Computed values

Within PBE+U, O3-NaCoO2 is found to have an average volume per atom of 9.7 Å³ per atom.
Within PET-OMat-S (machine-learned potential), WO3 (Pm-3m) (+1.6% biaxial strain in the (001) plane) is found to have a minimum optical phonon frequency ω_min at the Γ point (imaginary modes negative) of -99.55 cm^-1.
Within DFT (PBEsol), a sheet of Al2SeS (remark: without LO-TO splitting) is found to have a highest-frequency Γ mode without LO–TO splitting of 474 cm^-1.
NaSrTa2O6 (Cmmm) (-1% biaxial strain in the (001) plane) was studied in LAK, where its density of electronic states g(E) within roughly 0.2 eV on either side of the Fermi level equals 0.187 states/eV per atom, its E_strained − E_unstrained equals 2.582 meV per atom and its average in-plane stress (tensile positive) equals -2.795 GPa.
Within DFT (PBEsol), ZnTe is found to have an incompressibility of 50 GPa. As measured, it has a bulk modulus of 50.9 GPa.
TaVSe2 (R-3m) was studied in DFT (LDA) (remark: doubtful), where its enthalpy of formation equals -0.22 eV/atom.
Within DFT (r2SCAN), ordered MoS0.25Se0.25Te1.5 (Pm) (+1.5% uniaxial strain along [010], other dimensions held) is found to have a CBM effective mass of 0.64 mₑ.
Cs2CuScCl6 (P-3m1) was studied in hybrid DFT (HSE06), where its calculated minimum direct band gap equals 3.587 eV.
Within DFT (PBE), FeNiB2 (Pmn21) (-0.75% uniaxial strain along [100]) is found to have an average volume per atom of 7.9 Å³ per atom.
o-HfO2 (Pca21) (+1.6% uniaxial strain along [100]) was studied in HSE06@PBE, where its calculated minimum direct band gap equals 6.495 eV. Experimentally, unstrained HfO2 (monoclinic, P21/c) has a smallest direct gap of 5.61 eV (powder, 300 K, diffuse reflectance).
Within PBE+D3(BJ), WMoO4 (P-6m2) (+1% uniaxial strain along [1-100]) is found to have a mean ε_trans of -0.223 %.
InS (R3m) (on the lattice of InSe) was studied in PBE+D3(BJ), where its calculated band gap Eg equals 0.39 eV. Experiment gives unstrained InS (orthorhombic, Pnnm) a band gap of 2.11 eV (single crystal, 10 K, optical absorption).
Within PET-MAD-S 1.6 (machine-learned potential), Pb2InNbO6 (P4/mmm) (remark: without LO-TO splitting) is found to have a highest-frequency Γ mode without LO–TO splitting of 760 cm^-1.
Within rVV10, W (Im-3m) (-4.5% biaxial strain in the (001) plane, other dimensions held) is found to have a density of electronic states g(E) within roughly 0.2 eV on either side of the Fermi level of 0.454 states/eV per atom, an average Fermi velocity of 8.583 10⁵ m/s, an E_strained − E_unstrained of 163.8 meV per atom and an average in-plane stress (tensile positive) of -39.66 GPa.
Within optB88-vdW, rutile-type IrO2 (-3% uniaxial strain along [110]) (remark: without LO-TO splitting) is found to have a highest-frequency Γ mode without LO–TO splitting of 810 cm^-1. Experiment gives unstrained IrO2 (rutile, P42/mnm) a highest zone-centre phonon of 752 cm⁻¹ (Raman scattering).
BAs (P-6m2) was studied in HSE06@PBE, where its calculated minimum direct band gap equals 1.090 eV. In experiments on BAs (zinc blende, F-43m), the smallest direct gap is 4.12 eV (300 K, spectroscopic ellipsometry).